Computed values

C6Cl4S4 (space group P21/c) (+1.2% uniaxial strain along [001]) was studied in HSE06+D3(BJ), where its computed direct gap Eg,dir equals 2.027 eV, its hole effective mass mh* harmonically averaged over directions equals 2.606 m₀, its strain energy Es equals -0.060 meV atom⁻¹ and its uniaxial stress σ (positive in tension) equals 0.028 GPa.
Within HSE12, BCl5GeH3NSi (space group P2_1/m) is found to have a computed direct gap Eg,dir of 7.046 eV.
Within DD-RSH-CAM, ZnO (space group P3m1) is found to have a computed direct gap Eg,dir of 3.246 eV and a median optical transition energy of 11.34 eV. In experiments on ZnO (P63mc), the band gap is 3.2 eV (300 K).
Within HSE, Sr2AlBiO6 (space group I4/m) is found to have a computed direct gap Eg,dir of 2.400 eV.
Ba2O2S2Sn (space group P2_1/m) was studied in GW (G₀W₀@r²SCAN), where its computed direct gap Eg,dir equals 4.205 eV.
Lu2S3 (space group Pnma) (ε_[001] = -2%, uniaxial) was studied in HSEsol, where its computed direct gap Eg,dir equals 1.377 eV.
Within r²SCAN, AsS3Sc3 (space group Cm) is found to have a computed direct gap Eg,dir of 2.322 eV.
Ag2GeS3 (space group Cc) (-3% (001) biaxial strain) was studied in HSE, where its computed direct gap Eg,dir equals 1.291 eV. As measured, unstrained Ag2GeS3 (Cmc21) has a smallest direct gap of 2.13 eV (powder, UV-vis diffuse reflectance).
Within M06-SX, Mg2O4SnZn (space group P2/m) (at 16 gigapascals) is found to have a computed direct gap Eg,dir of 1.809 eV.
Within CAM-B3LYP, CS2 (space group Cmce) (-2.4% (001) biaxial strain) is found to have a computed direct gap Eg,dir of 7.101 eV and a median optical transition energy of 8.447 eV.
ZnTe (space group F-43m) was studied in GGA-PBEsol, where its computed direct gap Eg,dir equals 1.260 eV. In the lab, ZnTe (F-43m) shows a band gap of 2.26 eV (cubic, 300 K).
Within HSE, BaCrO4 (space group I4_1/a) (ε_[100] = -1%, uniaxial) is found to have a computed direct gap Eg,dir of 3.960 eV. Measurements on unstrained BaCrO4 (Pnma) find a band gap of 2.63 eV (powder, UV-visible diffuse reflectance).